{"compound": "tetragonal Al₂MoO₆", "space_group": "P4₂/mnm, #136", "method": "DFT-r2SCAN", "atomic volume [Å³/atom]": 10}
{"compound": "tetragonal V₃Rh₂", "space_group": "I4/mmm, #139", "method": "DFT-r2SCAN", "magnetization M [μB per atom]": 0.0}
{"compound": "tetragonal Li₄AgTiSi₂O₉", "space_group": "P4mm, #99", "method": "DFT-HSE06", "maximum local moment m_max [μB]": 0.48, "saturation magnetic polarisation Js [T]": 0.00, "E(lowest non-FM order) − E(FM) [meV per magnetic atom]": -42}
{"compound": "ferroelectric orthorhombic zirconium oxide", "method": "DFT-PBEsol", "atomic volume [Å³/atom]": 11, "measured": "volume 11.28 Å³/atom (diffraction)"}
{"compound": "Nb2VS4", "space_group": "Pnnm", "method": "DFT-r2SCAN", "magnetization M [μB per atom]": 0.0}
{"compound": "NbVFeAl5", "space_group": "I4mm", "method": "DFT-r2SCAN", "E_f [eV atom⁻¹]": -0.3}
{"compound": "monoclinic LaRhB", "space_group": "P2₁/c, #14", "method": "DFT-r2SCAN", "magnetization M [μB per atom]": 0.0}
{"compound": "orthorhombic Ba₃NiTe₄", "space_group": "Pmmm, #47", "method": "DFT-r2SCAN", "atomic volume [Å³/atom]": 38}
{"compound": "triclinic Cr₂Si₅O₁₂", "space_group": "P1, #1", "system": "transition: Néel", "method": "HSE06 fit to orders", "θCW (HSE06, fit to magnetic configurations) [K]": -1125}
{"compound": "orthorhombic BeNiHfS₄", "space_group": "Pnma, #62", "method": "r2SCAN+rVV10", "magnetization M [μB per atom]": 0.0}
{"compound": "hexagonal Ru₄C", "space_group": "P6₃/mmc, #194", "method": "DFT-r2SCAN", "magnetization M [μB per atom]": 0.0}
{"compound": "hexagonal Ca₇B₂", "space_group": "P6₃/m, #176", "method": "DFT-r2SCAN", "ρ [g/cm³]": 1.58, "decomposition energy ΔEd (compound minus competing phases) [meV per atom]": 98, "cohesive energy per atom [eV atom⁻¹]": 3.03, "N(EF) [per eV per atom]": 0.73}
{"compound": "rhombohedral Cs₇(CN)Br₆", "space_group": "R3, #146", "method": "diffusion Monte Carlo on cohesion (with LDA's fixed nodes, against r2SCAN)", "DMC correction to E_coh [eV atom⁻¹]": 0.15}
{"compound": "orthorhombic SrHfSnS₅", "space_group": "Cmc2₁, #36", "method": "DFT-r2SCAN", "atomic volume [Å³/atom]": 23}
{"compound": "double perovskite Ba₂ZnMoO₆", "method": "DFT-r2SCAN", "ρ [g/cm³]": 6.62, "decomposition energy ΔEd (compound minus competing phases) [meV per atom]": -6, "cohesive energy per atom [eV atom⁻¹]": 5.41}
{"compound": "CaMnTiN3", "space_group": "C2/m", "method": "DFT-r2SCAN", "ρ [g/cm³]": 4.44, "decomposition energy ΔEd (compound minus competing phases) [meV per atom]": 4, "cohesive energy per atom [eV atom⁻¹]": 5.35}
{"compound": "monoclinic Bi₁₄Mo₅O₃₆", "space_group": "C2, #5", "method": "r2SCAN+rVV10", "atomic volume [Å³/atom]": 15}
{"compound": "wurtzite mercuric sulfide", "space_group": "P6₃mc, #186", "method": "r2SCAN+rVV10", "atomic volume [Å³/atom]": 26, "measured": "HgS (F-43m): volume 25.05 Å³/atom (diffraction)"}
{"compound": "rhombohedral Sn₃Se₅", "space_group": "R3̄m, #166", "method": "r2SCAN+rVV10", "theoretical band gap [eV]": 0.0}
{"compound": "chalcopyrite zinc silicon phosphide", "space_group": "I4̄2d, #122", "method": "LAK", "ρ [g/cm³]": 3.32, "decomposition energy ΔEd (compound minus competing phases) [meV per atom]": -147, "measured": "density 3.39 g/cm³ (X-ray)"}
{"compound": "Zn7FeScO10", "space_group": "R3m", "method": "r2SCAN+U", "shear modulus [GPa]": 50, "Young's modulus [GPa]": 135}
{"compound": "DyMo2Fe10", "space_group": "Immm", "system": "(110) surface", "method": "DFT-r2SCAN", "surface energy per unit area [J m-2]": 2.4}
{"compound": "tetragonal ZrSe₄", "space_group": "P4/nbm, #125", "method": "r2SCAN+rVV10", "E_f [eV atom⁻¹]": -0.9}
{"compound": "monoclinic LaRuF₇", "space_group": "P2₁, #4", "method": "r2SCAN+rVV10", "atomic volume [Å³/atom]": 16}
{"compound": "orthorhombic YCoHfN₃", "space_group": "Pnma, #62", "method": "DFT-r2SCAN", "ρ [g/cm³]": 8.25, "decomposition energy ΔEd (compound minus competing phases) [meV per atom]": 169, "cohesive energy per atom [eV atom⁻¹]": 6.15}
{"compound": "tetragonal Co₄Ni", "space_group": "I4/m, #87", "system": "double counting: fixed, bands: pbesol, kelvin: 600", "method": "PBEsol+DMFT at 600 K with a fixed double counting, paramagnetic", "DMFT spectral gap in the paramagnetic state [eV]": 0.0, "DMFT quasiparticle mass enhancement m*/mb": 2.24, "Sommerfeld constant per formula unit calculated within DMFT [mJ/(mol K²)]": 72.1, "maximum single-axis long-lived local moment of the paramagnetic phase from DMFT [μB]": 0.82, "largest equal-time local moment along one axis in DMFT [μB]": 1.63}
{"compound": "monoclinic TiSn₃Sb₅", "space_group": "Pm, #6", "method": "DFT-PBEsol", "magnetization M [μB per atom]": 0.0}
{"compound": "monoclinic Fe₅O₇", "space_group": "Cm, #8", "method": "PBEsol+DMFT at 600 K, paramagnetic", "remark": "probably too wide", "DMFT band gap in the paramagnetic phase [eV]": 3.7}
{"compound": "orthorhombic SrAl₂F₈", "space_group": "Cmmm, #65", "method": "r2SCAN+rVV10", "atomic volume [Å³/atom]": 14}
{"compound": "orthorhombic Be₉BO₉N", "space_group": "Pmm2, #25", "method": "DFT-r2SCAN", "shear modulus [GPa]": 179, "Young's modulus [GPa]": 428}
{"compound": "trigonal LiPb₄MnTa₅S₁₁", "space_group": "P3m1, #156", "method": "r2SCAN+rVV10", "E_f [eV atom⁻¹]": -1.1}
{"compound": "triclinic CuTiTeO₅", "space_group": "P1̄, #2", "method": "r2SCAN+rVV10", "maximum local moment m_max [μB]": 0.59, "saturation magnetic polarisation Js [T]": 0.00, "E(lowest non-FM order) − E(FM) [meV per magnetic atom]": -42}